According to r²SCAN+U, NaSrTiRuO6 (space group P-1, #2) has a ρ_calc of 5.10 g/cm3 and a decomposition energy (negative if stable) of 12 meV/atom.
At the DFT (r2SCAN) level, chalcopyrite LiInTe2 (space group I-42d) shows an enthalpy of formation of -0.8 eV/atom.
According to DFT (r2SCAN), MnScO3 (space group R3, #146) has a maximum on-site magnetic moment of 3.84 μB, a spontaneous magnetization of 0.86 T and an energy of the lowest non-ferromagnetic order relative to the ferromagnetic state of 2.4 meV per magnetic atom. In the lab, MnScO3 (hexagonal YMnO3 type, P63cm) shows an ordered moment of 4 μB (for Mn, approximate, neutron diffraction).
At the r²SCAN+U level, iron dioxide (FeO2) (space group I-4, #82) shows a mean atomic volume of 17 Å³/atom. Measurements on FeO2 (P1) find a volume of 14.21 Å³/atom (diffraction).